cubic Cs₂SnBr₆ by LDA → formation energy from the elements -1.27 eV/atom
B1 PbSe by revPBE+D3 → formation energy from the elements -0.56 eV/atom; vs measured: formation enthalpy = -102.9 kJ/mol (298 K)
monoclinic AlBr₃ (P2₁/c, monoclinic) by PBE (remark: it relaxed far from the starting structure) → formation energy from the elements -1.12 eV/atom; vs measured: formation enthalpy = -123.4 kcal/mol (298 K)
ZnSc₂S₄ thiospinel by PBEsol → formation energy from the elements -1.63 eV/atom
2H-WSe₂ by r2SCAN+rVV10 → formation energy from the elements -0.61 eV/atom; vs measured: formation enthalpy = -185.3 kJ/mol (298 K)
orthorhombic CsSnI₃ (Pnma, orthorhombic) by PBEsol (remark: it relaxed far from the starting structure) → formation energy from the elements -0.94 eV/atom
monoclinic KClO₃ by r2SCANh → formation energy from the elements -0.78 eV/atom; vs measured: formation enthalpy = -397.7 kJ/mol (298.15 K, National Bureau of Standards evaluation of thermochemical measurements)
rhombohedral Th₃N₄ (R3̄m, rhombohedral) by RPBE → formation energy from the elements -1.44 eV/atom; vs measured: formation enthalpy = -1290 kJ/mol (298 K)
rock salt RbI by BLYP → formation energy from the elements -1.60 eV/atom; vs measured: formation enthalpy = -330 kJ/mol (298 K, thermochemical table)
TiCoSn (F-43m) by r2SCAN → formation energy from the elements -0.28 eV/atom
Ruddlesden-Popper Ba₂ZrS₄ by PBE+D3 → formation energy from the elements -2.01 eV/atom
orthorhombic GdSi (Pnma, orthorhombic) by revPBE+D3 → formation energy from the elements -0.93 eV/atom
monoclinic Cs₂SnP₂Se₆ (P2₁/c, monoclinic) by revPBE (remark: it relaxed far from the starting structure) → formation energy from the elements -0.61 eV/atom
orthorhombic Cs₂CuCl₄ (Pnma, orthorhombic) by BEEF-vdW → formation energy from the elements -1.56 eV/atom
α-Bi₂Mo₃O₁₂ by optB86b-vdW → formation energy from the elements -1.91 eV/atom
orthorhombic MoI₂ (Cmce, orthorhombic) by AM05 (remark: it relaxed far from the starting structure) → formation energy from the elements -0.39 eV/atom; vs measured: formation enthalpy = -105 kJ/mol
B1 PrAs by rev-vdW-DF2 → formation energy from the elements -1.55 eV/atom; vs measured: formation enthalpy = -73.4 kcal/mol (NaCl structure)
cubic Tm₂CdS₄ (Fd3̄m, cubic) by PBE → formation energy from the elements -1.70 eV/atom
chalcopyrite ZnGeAs₂ by OFR2 → formation energy from the elements -0.19 eV/atom; vs measured: formation enthalpy = -73.2 kJ/mol
rhombohedral CdCl₂ (R3̄m, rhombohedral) by PET-MAD (a learned potential that was trained on r2SCAN), at its own relaxed structure and not DFT's → formation energy from the elements -1.38 eV/atom; vs measured: formation enthalpy = -93.6 kcal/mol (CdCl2 type, 298 K)
Ti₂InC MAX phase by r2SCAN+D3 → formation energy from the elements -0.81 eV/atom
green phase BaYb₂CuO₅ by PBE → formation energy from the elements -2.35 eV/atom
orthorhombic IrS₂ (Pnma, orthorhombic) by r2SCAN+D3 → formation energy from the elements -0.54 eV/atom; vs measured: formation enthalpy = -138 kJ/mol
cubic AlP by vdW-DF2 → formation energy from the elements -0.88 eV/atom; vs measured: formation enthalpy = -39.8 kcal/mol (298 K)
monoclinic CsInTe₂ (C2/c, monoclinic) by HSE06 → formation energy from the elements -0.91 eV/atom
B2 TiOs (Pm-3m) by BEEF-vdW, with its ensemble's spread → formation energy from the elements -0.71 eV/atom
hexagonal Co₂Al₅ (P6₃/mmc, hexagonal) by BEEF-vdW → formation energy from the elements -0.43 eV/atom; vs measured: formation enthalpy = -70 kcal/mol (hexagonal)
tetragonal CoGa₃ (P4₂/mnm, tetragonal) by r2SCAN-L → formation energy from the elements -0.20 eV/atom; vs measured: formation enthalpy = -117.6 kJ/mol (powder, 298 K, direct synthesis calorimetry)
monoclinic Ti₃O₅(OH)₂ (C2/m, monoclinic) by SCAN → formation energy from the elements -2.72 eV/atom
A15 Nb₃Au by r2SCAN, corrected for spin-orbit coupling → formation energy from the elements -0.16 eV/atom
cubic perovskite KNiF₃ by LAK → formation energy from the elements -2.88 eV/atom
Ba3Bi2TeO9 (P-3c1) by r2SCAN0 → formation energy from the elements -2.06 eV/atom